formula	symmetry	case	functional	remark	result	expt.
NaScTiO4	Pmc21	(001) surface	r²SCAN	-	surface formation energy 1.07 J/m²	-
Ca2InN	Cmcm	-	DFT-LDA	-	heat of formation -0.91 eV/atom	-
LaNi4Sb3O12	P1	(1-12) surface	r²SCAN	may be polar	surface formation energy 1.11 J/m²	-
TaSe3	P21/m	-	r2SCAN+rVV10	-	sliding barrier ΔE_slide 5.29 meV/Å^2; sliding barrier ΔE_slide (larger value if there are two inequivalent gaps) 5.29 meV/Å^2	-
Cu5Cr2O10	P-1	-	r2SCAN+U	-	volume 11.8 A^3/atom	-
Sr3Ir	Cmcm	-	optB86b-vdW	-	calculated energy gap 0.00 eV	-
Ti2Si2O7	C2/m	-	r2SCAN+rVV10	-	shear modulus G 75 GPa; elastic modulus 198 GPa	-
Hg7Zn24GeSe32	Cm	-	HSE	-	net magnetization 0.00 μB/atom	-
Ca3TeO6 (calcium orthotellurate)	R-3	-	r2SCAN+rVV10	-	incompressibility 115 GPa	-
RaBa(O2)2	Cmmm	-	HSE	-	calculated energy gap 3.94 eV	-
Li4Mn3Ti2O10	P-1	-	r2SCAN+U	-	mass density 3.90 g cm⁻³; formation energy with respect to competing phases 49 meV/atom	-
K2NaAlAs2	Ibam	-	DD-RSH-CAM with spin-orbit coupling	-	calculated energy gap 2.29 eV	-
hexagonal perovskite Ba3MgIr2O9	-	-	GGA-PBEsol	-	volume 13.3 A^3/atom	-
Sr2Ca2Al15	R-3m	-	r²SCAN	-	heat of formation -0.14 eV/atom	-
CaNi2Al	Pmma	-	r²SCAN	-	shear modulus G 37 GPa; elastic modulus 95 GPa	-
BaTa4O11	P6322	-	HSE	-	calculated minimum vertical gap between the valence and conduction bands 5.13 eV; calculated Eg^SOC 4.79 eV	-
TlHf5N4	R-3m	(10-17) surface	r²SCAN	-	surface formation energy 1.60 J/m²	-
TlAsO3	R-3	-	G0W0 from r2SCAN	-	calculated G0W0 band gap 4.43 eV	-
Cs3Sr2Cl7	I4/mmm	-	r²SCAN	-	volume 38.1 A^3/atom	-
Cs2PbO2	P-1	(011) surface	DD-RSH-CAM, as a correction to r2SCAN	-	EA (DD-RSH-CAM) 0.24 eV; ionisation potential of the most stable crystal face calculated with DD-RSH-CAM 4.06 eV	-
HfCrSi	Pnma	(001) surface	r²SCAN	-	surface formation energy 2.52 J/m²	-
Gd2Ni2O5	Ima2	(100) surface	r2SCAN+U	perhaps lowered by a distortion	surface formation energy 1.10 J/m²	-
Ba2LaPaO6	Fm-3m	(100) surface	r²SCAN	perhaps lowered by a distortion	surface formation energy 0.76 J/m²	-
YIn	R3m	nonmagnetic calculation	r²SCAN	-	volume 26.7 A^3/atom	YIn (Pm-3m): volume 27.65 Å³/atom (diffraction)
ordered Hg0.5Cd0.5S	P-4m2	(001) surface	r2SCAN+rVV10	-	ionisation energy 5.99 eV	-
W3Cr	Fm-3m	-	r²SCAN	-	heat of formation 0.12 eV/atom	-
pyrochlore Lu2Hf2O7	Fd-3m	-	r2SCAN+rVV10	-	volume 12.5 A^3/atom	-
rock-salt calcium oxide	Fm-3m	-	G0W0 with the Bethe-Salpeter equation (from r2SCAN)	estimated for the indirect exciton, with the direct one at 6.37 eV	calculated optical gap E_opt from G_0W_0 plus the Bethe-Salpeter equation 5.92 eV	band gap 7.0 eV (NaCl type, approximate value)
CsDyMo2O8	Pccm	no spin	r2SCAN+rVV10	-	volume 15.7 A^3/atom	-
ordered Sc1.5Al0.5N	P63/mmc	-	r2SCAN+rVV10	-	net magnetization 0.00 μB/atom	-
Hg3(BO3)2 (mercury(II) orthoborate)	R-3c	atoms: as cut	G0W0 from r2SCAN	-	calculated G0W0 band gap 4.60 eV	-
Mg2HgTe3	Cc	-	r²SCAN	-	net magnetization 0.00 μB/atom	-